crystal; space group; case; method; cell volume per atom [Å³/atom]; experiment
rhombohedral technetium(VI) fluoride; #148; at 2 GPa; LDA; 11.2; -
cubic cobalt metal; #225; -; PBEsol; 10.4; volume 11.13 Å³/atom (291 K, diffraction)
tetragonal AgAl2S4 (silver aluminum sulfide); #111; +1.5% biaxial strain in the (001) plane; PET-OMat-S (machine-learned potential); 22.9; -
trigonal Ba2CaTe3 (barium calcium telluride); #164; -; HSE06; 39.7; -